| crystal | symmetry | case | method | calculated band gap [eV] | measured |
|---|---|---|---|---|---|
| RbBr3 | P-1 | constrained to the KBr3 lattice | HSE | 2.86 | - |
| Pb2GeSiSe8 | C2/m | - | HSE12s | 0.00 | - |
| TiMnPt2 | I4/mmm | - | AM05 | 0.00 | - |
| CuTiGe | I4/mmm | - | HSE | 0.00 | - |
| Rb3CuI2 | Immm | (001) biaxial strain, ε∥ = +1.5%, ε⊥ = 0 | HSE | 2.65 | - |
| Mg4ZnO5 | I4/mmm | - | TASK | 4.56 | - |
| Ca2GeS3 | P-3m1 | constrained to the Ca2SnS3 lattice | B3PW91 | 3.05 | - |
| Cd2Zn3Se5 | R3m | constrained to the Mg2Zn3Se5 lattice | GGA-PBEsol | 0.74 | - |
| RbNaCaH4 | I4mm | - | BLYP | 3.16 | - |
| CaNbNO2 | I4cm | constrained to the SrNbNO2 lattice | HSE | 2.93 | unstrained CaNbNO2 (alloy, Pnma): band gap = 2.0 eV |
| Ba2CdWO6 | I4/m | P = 6 GPa | DD-PBE0 | 5.09 | - |
| InGaBP3 | P3m1 | [0001] axis strained by -3%, remaining dimensions unchanged | HSE | 0.87 | - |